First-principles data

crystal	space group	case	theory	remark	computed VBM–CBM gap [eV]	lab value
V2CrMoPt8	No. 69	-	DFT (LDA)	not the ground state	0.0	-
Sr3Sc2O6	I4/mmm	+2.4% biaxial strain in the (001) plane	M06-SX	-	4.1	-
CaLaS2	P4/mmm	-	HSEsol	-	0.0	-
MgSc2HfN4	No. 10	uniaxial strain ε = +2% along [100]	HISS+SOC	-	1.2	-
Ga4C3	No. 166	-1.6% isotropic strain within the (0001) plane	hybrid DFT (HSE06)	-	1.0	-
Pt2SeS	No. 69	-	hybrid DFT (HSE06)	-	1.4	-
Rb2CdF6	Fm-3m	-	DFT-PBEsol	doubtful: a missing or small moment may come from starting with too little spin, or none	0.0	-
WSeTe	No. 164	-	rVV10	-	0.0	-
Ni2TiAl	No. 225	-	SCAN+rVV10	-	0.0	band gap 0 eV (Heusler, a metal, no gap)
NaO	P63/mmc	at 4.5 GPa	hybrid DFT (HSE06)	-	4.2	-
tungsten dinitride	No. 227	-	M11-L	-	1.3	-
hcp Ru	P63/mmc	-	LAK	-	0.0	band gap 0 eV (a metal, no gap)
ZrSi3CGe3	Amm2	-	hybrid DFT (HSE06)	-	0.0	-
YSc2In2N5	No. 44	-	mBEEF	-	1.8	-
HgZn3S2Se2	No. 6	uniaxial strain ε = +2% along [100]	SOGGA	-	0.7	-
Y2Ni4Si2AsP	Amm2	-	hybrid DFT (HSE06)	-	0.0	-
1T-platinum disulfide	-	-	HSE06+D3(BJ)	-	0.7	band gap 0.95 eV (layer-type structure)
α-zinc pyrovanadate	-	shear strain of +0.75% between the [010] and [100] directions	vdW-DF3-opt1	-	2.5	-
Al6AsSb5	No. 25	-	r²SCAN50	-	3.5	-
Cd2HgZnS4	No. 160	-	hybrid DFT (HSE06)	-	1.6	-
CsRbNaP	No. 186	-	hybrid DFT (HSE06)	-	0.8	-
SiSe2	Ibam	at 8 GPa	revPBE0	-	2.7	SiSe2 (phase not stated) at ambient pressure: band gap 2.4 eV
MgZn2In2Se6	No. 1	-	PBEsol+D3(BJ)	-	0.9	-
C4F12P2	No. 2	under 1 GPa	DD-PBE0	-	7.2	-
Ba2Sr2Li3AgAs4	Imm2	-	hybrid DFT (HSE06)	-	1.4	-
YVS4	No. 2	under 3 GPa	BEEF-vdW	-	1.2	-
ZrTi2Ni3Si3	P3m1	on the lattice of ZrTi2Pt3Si3	hybrid DFT (HSE06)	-	0.8	-
CdY3N	Pmmm	-	WC	-	0.0	-
Ag3SnF7	No. 8	-	DFT (r2SCAN)	-	1.3	-
TlYTe2	No. 160	-	hybrid DFT (HSE06)	-	1.1	-
SnGe3SeTe3	Pm	-0.5% biaxial strain in the (001) plane	HISS	-	0.7	-
Ca2Cu2Ge2C	No. 12	-	hybrid DFT (HSE06)	-	0.0	-